{"compound": "MgZnSiS4", "space_group": "Imma, #74", "method": "r²SCAN", "mean electron effective mass [electron masses]": 0.22}
{"compound": "Pb2Sn2HgS5", "space_group": "Cm", "system": "-0.75% biaxial strain in the (010) plane", "method": "RS-DDH+SOC", "calculated smallest direct gap [eV]": 0.742}
{"compound": "Sc2GaAlN4", "space_group": "P2/m, #10", "system": "uniaxially strained by -1% along [100]", "method": "evGW@r²SCAN", "calculated band gap [eV]": 2.7}
{"compound": "Ga3Al3N2As4", "space_group": "P3m1, #156", "method": "LDA", "remark": "doubtful: it includes the strain energy of another functional's geometry", "formation energy [eV per atom]": -0.3}
{"compound": "sphalerite zinc monoselenide", "method": "PBEsol", "volume [Å³ per atom]": 22, "observed": "volume 22.76 Å³/atom (diffraction)"}
{"compound": "CoNiGe4", "space_group": "R-3m, #166", "system": "under an applied pressure of 5 GPa", "method": "PBEsol", "remark": "without LO-TO splitting", "highest zone-center phonon frequency [cm⁻¹]": 264}
{"compound": "BaPb2O3", "space_group": "Immm, #71", "method": "HSE06", "volume [Å³ per atom]": 19}
{"compound": "RuPtGa2", "space_group": "Fm-3m, #225", "method": "WC", "density of states within about 0.2 eV of the Fermi level [states/eV per atom]": 0.413}
{"compound": "HgTlAs3O6", "space_group": "R3, #146", "method": "PBEsol", "static dielectric constant": 13}
{"compound": "Cu3GeN", "space_group": "Pm-3m, #221", "method": "HSE06", "lowest optical phonon at the zone centre (negative if imaginary) [cm⁻¹]": -33.48}
{"compound": "Zr2CN", "space_group": "P63/mmc, #194", "method": "MACE-MPA-0 (machine-learned potential)", "volume [Å³ per atom]": 13}
{"compound": "K2Na2SiCN4", "space_group": "Cm", "method": "PET-OMat-S (machine-learned potential)", "formation energy [eV per atom]": -0.3}
{"compound": "Ta2O3", "space_group": "C2/c, #15", "method": "PBEsol", "lowest optical phonon at the zone centre (negative if imaginary) [cm⁻¹]": 119.1}
{"compound": "Nb4CuSn", "space_group": "I422, #97", "method": "PBEsol", "lowest optical phonon at the zone centre (negative if imaginary) [cm⁻¹]": 89.39}
{"compound": "RbGaAsH", "space_group": "P3m1", "method": "PBEsol", "remark": "without LO-TO splitting", "highest zone-center phonon frequency [cm⁻¹]": 1587}
{"compound": "TiNbNi2Zn2", "space_group": "P-3m1, #164", "system": "uniaxially strained by +2% along [1-100]", "method": "PBEsol", "density of states within about 0.2 eV of the Fermi level [states/eV per atom]": 0.437, "energy relative to the unstrained cell [meV/atom]": 3.725, "uniaxial stress, positive in tension [GPa]": 4.505}